| crystal | symmetry | system | measured | method | result |
|---|---|---|---|---|---|
| wurtzite MgSe | P63mc | - | - | r2SCAN | atomic volume 26 Å³ per atom |
| Al1 Au1 S2 | R-3m, No. 166 | - | - | a learned potential, harmonic, on a structure that the potential relaxed and DFT didn't | lowest Γ-point optical phonon frequency from a machine-learned potential (negative if imaginary) 93 cm-1; maximum phonon frequency at Γ from a machine-learned interatomic potential (no NAC) 490 cm-1; lowest cell-doubling zone-boundary phonon frequency (MLIP, imaginary modes shown as negative) 16 cm-1; largest imaginary phonon frequency from a machine-learning potential (given as negative, 0 if none) 0 cm-1; highest phonon frequency from a machine-learned interatomic potential 532 cm-1; ⟨ωph⟩ (ML potential) 251 cm-1 |
| CuHg2AlSe4 | I-4 | - | - | HSE06 with spin-orbit coupling | calculated band gap 0.8 eV |
| orthorhombic Ca2Si | - | - | - | r2SCAN | rigidity modulus 24 GPa; Young's modulus (Y) 60 GPa |
| Al1 P1 Rb1 | C2/m, No. 12 | - | - | HSE06 | calculated band gap 1.2 eV |
| Sn3 Te3 Y10 | P-62m, No. 189 | - | - | r2SCAN | calculated band gap 0.0 eV |
| CsLaS2 | R-3m | - | - | r2SCAN | rigidity modulus 22 GPa; Young's modulus (Y) 55 GPa |
| Ag2BiO3 | Pnn2 | - | - | perturbation theory (r2SCAN) | electronic contribution to the dielectric constant as entered in AMSET 8.4 |
| Be1 Hg3 Se4 | I-42m, No. 121 | - | - | evGW0 | calculated band gap 0.8 eV |
| Bi2 S2 Se1 | R-3m, No. 166 | - | Bi2 S2 Se1 (Pnma): thermal conductivity 0.72 W/(m K) (polycrystal, 98% dense, 295 K, less the electrons' part, laser flash) | Boltzmann equation in r2SCAN+rVV10 | fraction of the phonon thermal conductivity carried by interband tunneling at 300 K (r2SCAN BTE) 6.01 %; max/min LTC anisotropy at 300 K (DFT-r2SCAN + BTE) 3.33; lattice thermal conductivity along the least conductive direction at 300 K (BTE, r2SCAN) 0.94 W/mK; average phonon linewidth-to-frequency ratio at 300 K from the Boltzmann transport equation with r2SCAN 3.50 %; r2SCAN BTE lattice thermal conductivity at 300 K, averaged over x, y and z 2.39 W/mK |
| La2 Na2 O12 Ti1 W2 | R-3, No. 148 | no spin | - | r2SCAN | atomic volume 13 Å³ per atom |
| Cd1 Tl5 Y6 (132) | Cmmm, No. 65 | - | - | r2SCAN | electron work function 3.6 eV |
| Bi1 Co4 Cu3 O12 | Im-3, No. 204 | - | - | r2SCAN+U+rVV10 | atomic volume 9 Å³ per atom |
| Cu2 Ge1 Se2 Te1 | Cmc21, No. 36 | - | - | r2SCAN+rVV10 | atomic volume 23 Å³ per atom |
| Ag3 Cl4 Cu1 | Pmn21, No. 31 | - | - | r2SCAN+rVV10 | volumetric mass density 4.89 g/cm^3; decomposition energy (negative if stable) 58 meV atom⁻¹; cohesive energy of the solid 2.97 eV atom⁻¹ |
| MgZnS2 | Pmn21 | - | - | r2SCAN+rVV10 | bulk modulus B0 70 GPa |